* cubic LiTiPtAl (F-43m), constrained to the LiTiPtGa lattice: hybrid DFT (HSE06) computed Eg (direct) 2.162 eV
* PbGe (Imm2): SevenNet-l3i5 (machine-learned potential) volume 34 A^3/atom
* CrSi2-type TaGe2: OFR2 volume 16 A^3/atom [measured: volume 15.79 Å³/atom (diffraction)]
* orthorhombic WRu2Cu (Pmmm): hybrid DFT (HSE06) formation energy from the elements 0.0 eV per atom
* rhombohedral KScS2 (R-3m): DFT (r2SCAN) (remark: without LO-TO splitting) highest optical phonon frequency at Γ 336 cm-1
* orthorhombic ordered BaS0.25Se0.75 (Cmmm): r²SCAN+SOC formation energy from the elements -2.4 eV per atom
* tetragonal YScCu2O2Se2 (P4mm): r²SCAN+D3(BJ)-ATM formation energy from the elements -2.1 eV per atom
* tetragonal ordered CoNiGe0.5Si0.5 (P4mm), constrained to the Pd2Ni2GeSi lattice: DFT (r2SCAN) net spin moment 0.3 μB per atom
* monoclinic RbHI2 (C2/c): DFT (LDA) formation energy from the elements -1.0 eV per atom
* tetragonal Sr2TiSnO6 (I4/m): DFT (r2SCAN) static relative permittivity 29
* Pt2Si (I4/mmm), +1.2% biaxial strain in the (100) plane: HSE12 lowest zone-center optical phonon frequency (negative if imaginary) 134.3 cm-1
* trigonal SrTiV2O8 (P-3m1): r²SCAN+D3(BJ) formation energy from the elements -2.9 eV per atom